Computed values

HSE06@PBE predicts that the (101) surface of Bi2O2Se (I4/mmm) (7.5 Å film) has a theoretical smallest valence-to-conduction band gap at the same k-point of 2.604 eV. DFT (r2SCAN) predicts that the (100) surface of TiAg (P4/nmm) (4.3 Å film) has a surface energy of 1.8 J m-2. DFT (PBEsol) predicts that the (100) surface of η2-AlCu (10.8 Å film) has a surface energy of 1.8 J m-2. DFT-LDA gives a neutral Ga interstitial in GaBAsSb (R3m) (28-atom cell, from the pure elements) an energy of formation of 3.2 eV. DFT (PBEsol) predicts that the (110) surface of Fe2CoAl (P4/mmm) (7.7 Å film) has a workfunction of 4.7 eV. DFT (PBEsol) predicts that PtCoGeSi (P4mm) has a mean Fermi velocity ⟨v_F⟩ of 3.289 10⁵ m/s. DFT (r2SCAN) predicts that Ag incorporated on the Cd sublattice in MgCdZn2O4 (Amm2) (1 in 4) has a ΔE_sub of 2.7 eV. DFT (r2SCAN) gives MnRh2O4 (Fd-3m) (remark: not the ground state) a largest single-site spin moment (m_max) of 3.967 Bohr magnetons. DFT (PBEsol) predicts that a neutral Ga-on-Te antisite in a sheet of GaTe (36-atom cell, Ga-rich) has an energy of formation of 1.6 eV. DFT-LDA predicts that a nanosheet of LiSbO2 (P4mm) (2 layers) (remark: doubtful) has an electron affinity χ of 3.7 eV. DFT-LDA predicts that a neutral Sr-site vacancy in Sr2FeCoO6 (Fm-3m) (40-atom cell) has a DOS spin polarization near E_F of -42.20 % and a largest single-site spin moment (m_max) of 2.303 Bohr magnetons. DFT (PBEsol) gives the (010) surface of CoNiSi2 (Pmn21) (15.5 Å film) a surface energy of 2.9 J m-2. DFT-LDA gives the (010) surface of FeCoNi (Imm2) (3.5 Å film) a DOS within ~0.2 eV of E_F of 1.617 states/eV per atom, a DOS spin polarization near E_F of -59.26 % and a largest single-site spin moment (m_max) of 2.577 Bohr magnetons. DFT (PBE) gives In substituting for Ge (site 2 of 3) in SnGe5Si2 (Cm) (5% In) a unit cell dimension a of 8.216 angstrom, a cell length b of 8.250 angstrom, a c lattice constant of 7.099 angstrom, an average distance from the impurity site to the 4 nearest atoms of 2.648 angstrom and a relative variation of the volume per atom of 1.328 %. DFT (r2SCAN) gives a neutral Ge-on-Pd antisite (site 5 of 5) in PtPd5GeSi2 (P1) (27-atom cell, from the pure elements) an energy of formation of 2.3 eV. DFT (r2SCAN) predicts that As (Cmce) has a DOS within ~0.2 eV of E_F of 0.063 states/eV per atom. DFT (PBEsol) gives the (11-20) surface of In3Al2P3As2 (R3m) (6.1 Å film) a theoretical band gap of 0.6 eV. revPBE predicts that Sr3Hg2 (P4/mbm) (remark: doubtful) has a DOS within ~0.2 eV of E_F of 0.932 states/eV per atom. DFT-LDA gives a nanosheet of HfTiS6 (Pm) (2 layers) a theoretical smallest valence-to-conduction band gap at the same k-point of 0.251 eV. DFT (PBEsol) predicts that SrSbBi (P4/nmm) has a V/N of 35 Å^3/atom. MACE-MPA-0 (machine-learned potential) predicts that FeTi2S4 (C2/m) has a V/N of 16 Å^3/atom. DFT (PBEsol) gives the (110) surface of AlSb (6.5 Å film) an avg. NN distance r_NN of 2.669 angstrom, a slab thickness d between the centres of the outermost atoms of 4.897 angstrom and a shortest interatomic distance of 2.662 angstrom. rVV10 predicts that a sheet of Ge2SSe (Pmc21) (3 layers) has a theoretical band gap of 1.1 eV. When bulk Ge2SSe (alloy, Pnma) is measured, the band gap is 1.38 eV (polarised absorption and photoreflectance). DFT (r2SCAN) gives the (100) surface of AgCuIn4 (I422) (10.2 Å film) a workfunction of 4.1 eV.